How well do first-principles methods describe Na2Tl2B10O17 (C2/c)?

### Volume
| source | value | notes |
|---|---|---|
| r²SCAN | 12 Å³/atom | calculated |
| experiment | 11.89 Å³/atom | diffraction |